| Compound | Space group | Case | Method | Remark | Result | lab value |
|---|---|---|---|---|---|---|
| KNa2Sb | Fm-3m | (100) surface | r2SCAN+rVV10 | - | specific surface energy 0.5 J m-2 | - |
| MnCuGa | P63/mmc | - | DFT-r2SCAN | - | K0 113 GPa | - |
| Bi7HfSb24S48 | Cm | - | r2SCAN+rVV10 | - | ΔHf -0.4 eV per atom | - |
| rhombohedral CsSn4S8 | R-3m | - | DFT-r2SCAN | - | density 3.40 g/cm3; energy relative to competing phases 1 meV/atom; cohesive energy (E_coh) 3.52 eV per atom; total DOS at the Fermi energy 0.24 per eV per atom | - |
| triclinic Ag16Cu8TcP7Se32 | P1 | - | DFT-r2SCAN | the magnetic order is undecided | largest site-resolved magnetic moment 1.13 μB; volume magnetization μ0M 0.02 T; min(E_non-FM) − EFM -1 meV per magnetic atom | - |
| tetragonal LiZrSb | P4/nmm | - | DFT-r2SCAN | - | mean atomic volume 20 Å^3/atom | - |
| monoclinic tungsten diarsenide (WAs2) | C2/m | - | DFT-r2SCAN | - | ΔHf -0.1 eV per atom | - |
| hexagonal Ga4GeC4 | P63mc | - | DFT-r2SCAN | - | ΔHf 0.5 eV per atom | - |
| cubic SrTiO3 | Pm-3m | N on O's site | r2SCAN, against HSE06's band edges | - | depth of the donor charge transition level from the CBM 1.92 eV; deepest-level depth for N 1.42 eV; acceptor ionization energy 1.42 eV | - |
| monoclinic sodium indium double tungstate (NaInW2O8) | P2/c | - | r2SCAN+rVV10 | - | mean atomic volume 12 Å^3/atom | volume = 12.27 Å³/atom (diffraction) |
| hexagonal SrIn2 | P63/mmc | - | r2SCAN+rVV10 | - | ΔHf -0.6 eV per atom | - |
| rhombohedral Fe2Co2Al (01-15) surface | R-3m | slab: large | learned potential, on a structure that it relaxed and DFT didn't | - | COOH adsorption energy from a machine learning potential (structure relaxed with that potential, not DFT) -1.30 eV; HCOO adsorption energy from a machine learning potential (structure relaxed with that potential, not DFT) -1.57 eV; COOH adsorption energy minus HCOO adsorption energy from a machine learning potential on its own optimised structure without DFT reoptimisation 0.269 eV | - |
| HfMoTc | Imma | - | DFT-r2SCAN | - | ΔHf -0.3 eV per atom | - |
| hexagonal CaCu2Zn3 | P6/mmm | - | r2SCAN+rVV10 | - | ΔHf -0.2 eV per atom | - |
| monoclinic PtSnO4 | P2/m | - | DFT-r2SCAN | - | optical dielectric constant calculated with r2SCAN 6.54 | - |
| tetragonal Ba24MnSn7O40 | I-4 | - | DFT-r2SCAN | the magnetic order is undecided | largest site-resolved magnetic moment 2.26 μB; volume magnetization μ0M 0.03 T; min(E_non-FM) − EFM 0.0 meV per magnetic atom | - |